First-principles data

Sc₂AsO in R3̄m, No. 166 was studied in r²SCAN, where its basal-plane ρe-ph at room temperature equals 103.8 μΩ cm, its c-axis electron-phonon resistivity at room temperature equals 72.98 μΩ cm, its λe-ph equals 1.218 and its electron mean free path at room temperature equals 1.750 nm.

ordered Hf₀.₅Ti₁.₅GaN in P3m1, No. 156 was studied in r²SCAN, where its basal-plane ρe-ph at room temperature equals 21.73 μΩ cm, its c-axis electron-phonon resistivity at room temperature equals 50.71 μΩ cm, its λe-ph equals 0.322 and its electron mean free path at room temperature equals 7.200 nm.

Within r²SCAN, Mg₅Ag in R32, No. 155 is found to have a basal-plane ρe-ph at room temperature of 5.973 μΩ cm, a c-axis electron-phonon resistivity at room temperature of 4.702 μΩ cm, a λe-ph of 0.211 and an electron mean free path at room temperature of 27.38 nm.

IrPtCu₂ in P4mm, No. 99 (in the unit cell of IrNiCu₂) was studied in GGA-PBEsol, where its basal-plane ρe-ph at room temperature equals 8.028 μΩ cm, its c-axis electron-phonon resistivity at room temperature equals 11.34 μΩ cm, its λe-ph equals 0.295 and its electron mean free path at room temperature equals 9.633 nm.

W₂Al in I4/mcm, No. 140 was studied in r²SCAN, where its basal-plane ρe-ph at room temperature equals 74.61 μΩ cm, its c-axis electron-phonon resistivity at room temperature equals 28.86 μΩ cm, its λe-ph equals 0.591 and its electron mean free path at room temperature equals 3.495 nm.

Within r²SCAN, ZrCuGa in P6̄m2, No. 187 is found to have a basal-plane ρe-ph at room temperature of 24.10 μΩ cm, a c-axis electron-phonon resistivity at room temperature of 61.08 μΩ cm, a λe-ph of 0.173 and an electron mean free path at room temperature of 14.30 nm.

Within GGA-PBEsol, Ti₃In in I4/mmm, No. 139 is found to have a basal-plane ρe-ph at room temperature of 29.81 μΩ cm, a c-axis electron-phonon resistivity at room temperature of 105.2 μΩ cm, a λe-ph of 0.328 and an electron mean free path at room temperature of 4.029 nm.

Within r²SCAN, TiPt5P in P4/mmm is found to have a basal-plane ρe-ph at room temperature of 54.45 μΩ cm, a c-axis electron-phonon resistivity at room temperature of 96.55 μΩ cm, a λe-ph of 0.423 and an electron mean free path at room temperature of 3.498 nm.

As measured, unstrained HfN (Fm-3m) has a resistivity of 33 μΩ cm (295 K, handbook value). As measured, unstrained HfN (cubic, Fm-3m) has a resistivity of 33 μΩ cm (298 K). rock-salt hafnium nitride (under uniaxial strain of -0.8% in the [111] direction) was studied in r²SCAN, where its basal-plane ρe-ph at room temperature equals 15.23 μΩ cm, its c-axis electron-phonon resistivity at room temperature equals 15.51 μΩ cm, its λe-ph equals 0.945 and its electron mean free path at room temperature equals 4.420 nm.

Sn₅C in P3m1, No. 156 was studied in GGA-PBEsol, where its basal-plane ρe-ph at room temperature equals 91.48 μΩ cm, its c-axis electron-phonon resistivity at room temperature equals 351.1 μΩ cm, its λe-ph equals 0.950 and its electron mean free path at room temperature equals 3.820 nm.

Within r²SCAN, Ti₄AgAl₃ in I4/mmm, No. 139 is found to have a basal-plane ρe-ph at room temperature of 22.42 μΩ cm, a c-axis electron-phonon resistivity at room temperature of 104.4 μΩ cm, a λe-ph of 0.476 and an electron mean free path at room temperature of 4.882 nm.

BaMg₂Au in R3m, No. 160 was studied in r²SCAN, where its basal-plane ρe-ph at room temperature equals 24.99 μΩ cm, its c-axis electron-phonon resistivity at room temperature equals 59.67 μΩ cm, its λe-ph equals 0.484 and its electron mean free path at room temperature equals 5.915 nm.

Within r²SCAN, MgSc2Hf in P4/mmm is found to have a basal-plane ρe-ph at room temperature of 44.05 μΩ cm, a c-axis electron-phonon resistivity at room temperature of 118.6 μΩ cm, a λe-ph of 0.533 and an electron mean free path at room temperature of 5.629 nm.

Within r²SCAN, HfZrCu in P4/nmm, No. 129 is found to have a basal-plane ρe-ph at room temperature of 28.62 μΩ cm, a c-axis electron-phonon resistivity at room temperature of 46.00 μΩ cm, a λe-ph of 0.348 and an electron mean free path at room temperature of 6.563 nm.

WIr in P4/mmm was studied in GGA-PBEsol, where its basal-plane ρe-ph at room temperature equals 6.979 μΩ cm, its c-axis electron-phonon resistivity at room temperature equals 7.800 μΩ cm, its λe-ph equals 0.344 and its electron mean free path at room temperature equals 12.79 nm.

ScLiGa₂ in R3̄m, No. 166 was studied in r²SCAN, where its basal-plane ρe-ph at room temperature equals 30.59 μΩ cm, its c-axis electron-phonon resistivity at room temperature equals 26.67 μΩ cm, its λe-ph equals 0.352 and its electron mean free path at room temperature equals 7.710 nm.

Zr₅CN₄ in P6̄m2, No. 187 (in the unit cell of Nb₅CN₄) was studied in GGA-PBEsol, where its basal-plane ρe-ph at room temperature equals 39.99 μΩ cm, its c-axis electron-phonon resistivity at room temperature equals 25.88 μΩ cm, its λe-ph equals 0.622 and its electron mean free path at room temperature equals 3.994 nm.

Within r²SCAN, Hf3ZrC2N2 in P4mm is found to have a basal-plane ρe-ph at room temperature of 10.57 μΩ cm, a c-axis electron-phonon resistivity at room temperature of 33.45 μΩ cm, a λe-ph of 0.385 and an electron mean free path at room temperature of 11.66 nm.

Within r²SCAN, trigonal barium disilicide in P3̄m1, No. 164 (biaxial ε∥ = +1.5%, (0001) plane) is found to have a basal-plane ρe-ph at room temperature of 28.91 μΩ cm, a c-axis electron-phonon resistivity at room temperature of 56.00 μΩ cm, a λe-ph of 0.379 and an electron mean free path at room temperature of 8.301 nm.

Sc₂PdCu in P4/mmm, No. 123 was studied in r²SCAN (remark: doubtful), where its basal-plane ρe-ph at room temperature equals 16.69 μΩ cm and its λe-ph equals 0.495.

BaCuSnGe₂ in I4mm, No. 107 was studied in r²SCAN, where its basal-plane ρe-ph at room temperature equals 11.89 μΩ cm, its c-axis electron-phonon resistivity at room temperature equals 67.04 μΩ cm, its λe-ph equals 0.367 and its electron mean free path at room temperature equals 11.38 nm.

Y₂ZrAl₆ in P6/mmm, No. 191 (in the unit cell of Sc₂ZrAl₆) was studied in GGA-PBEsol, where its basal-plane ρe-ph at room temperature equals 30.09 μΩ cm, its c-axis electron-phonon resistivity at room temperature equals 6.533 μΩ cm, its λe-ph equals 0.218 and its electron mean free path at room temperature equals 12.53 nm.

Within r²SCAN, LaRhNiZn in R3m, No. 160 is found to have a basal-plane ρe-ph at room temperature of 30.40 μΩ cm, a c-axis electron-phonon resistivity at room temperature of 84.56 μΩ cm, a λe-ph of 0.652 and an electron mean free path at room temperature of 3.440 nm.

Within r²SCAN, BaCuGa₃ in I4mm, No. 107 is found to have a basal-plane ρe-ph at room temperature of 20.26 μΩ cm, a c-axis electron-phonon resistivity at room temperature of 35.57 μΩ cm, a λe-ph of 0.617 and an electron mean free path at room temperature of 6.157 nm.